Simulation summary

We ran HSE06 hybrid DFT on Zn2AlAsSe2 (space group Imm2) and found that its calculated minimum direct energy gap is 2.53 eV.

We ran DFT (PBEsol) on SrCa3Pd (space group Pm-3m, cubic) (wavelength: 633, thickness: 10) and found that its volume-normalized absorption cross-section of a small spherical particle in water, averaged over λ = 700–1350 nm is 6.9 μm² per μm³ and its imaginary part of the interband dielectric function averaged over 800–2500 nm is 30.0.

When K4HCl2 (space group R-3m) is calculated with r2SCAN+rVV10, for the best-conducting or the mean polarisation, the photon energy at which the interband ε_2 reaches 1 for the best-conducting or the mean polarization is 4.80 eV and the lowest plasmon energy for the electric field along the most conductive direction or averaged over directions is 1.52 eV.

When Nb2CSe2 (space group R-3m, rhombohedral) is calculated with r2SCAN+D4, the ρ is 6.74 g/cc and the density of states at the Fermi level is 0.15 per eV per atom.

We ran r2SCAN meta-GGA on wollastonite (CaSiO3) (space group P-1) and found that its ρ is 2.91 g/cc, its formation energy with respect to competing phases is -28 meV/atom and its cohesive energy per atom is 6.33 eV per atom. When it is measured, the density is 2.91 g/cm³ (wollastonite, triclinic, approximate, natural mineral).

When NaSnF3 (space group P63mc) is calculated with r2SCAN meta-GGA (remark: without LO-TO splitting), the highest phonon wavenumber at q = 0 (without LO–TO splitting) is 484 cm-1.

When LaAu5 (space group P6/mmm, hexagonal) is calculated with r2SCAN+rVV10, the total magnetic moment per atom is 0.00 Bohr magnetons per atom.

When RbCaAs (space group P4/nmm, tetragonal) (temperature: 300) is calculated with Boltzmann equation in r2SCAN, the orientationally averaged κ_lat at 300 K from r2SCAN is 1.6 W/m-K, the lowest principal lattice thermal conductivity at 300 K from the phonon Boltzmann equation with r2SCAN force constants is 0.87 W/m-K, the ratio of κ_L in the most conductive direction to that in the least conductive at 300 K (Boltzmann transport, r²SCAN) is 2.29, the mean relative spectral width of the phonon modes at 300 K from Boltzmann transport theory at the r²SCAN level is 3.2 % and the wave-like tunneling fraction of the lattice thermal conductivity at 300 K from the Boltzmann transport equation with r2SCAN is 5 %.

We ran r2SCAN, of the electrons alone, at long wavelengths on simmonsite Na2LiAlF6 and found that its birefringence is 0.001 and its index of refraction is 1.381.

When Sn4P3S (space group Pm-3m) is calculated with DFT (PBEsol), the electron-phonon-coupling-weighted log-average phonon energy is 18.2 meV, the clean-limit London penetration depth is 40 nm, the clean-limit coherence length is 179 nm, the relative spread of the superconducting gap Δ_k across the Fermi surface is 30 % and the λ × mean-squared phonon energy is 275 meV².

We ran r2SCAN meta-GGA on TiO2 (space group Fd-3m, cubic) and found that its volume is 12.2 Å3/atom. In the lab, TiO2 (P42/mnm) shows a volume of 10.40 Å³/atom (diffraction).

We ran r2SCAN meta-GGA on LaBiS3 (space group P21/m, monoclinic) and found that its ρ is 5.58 g/cc, its formation energy with respect to competing phases is -2 meV/atom and its cohesive energy per atom is 4.49 eV per atom.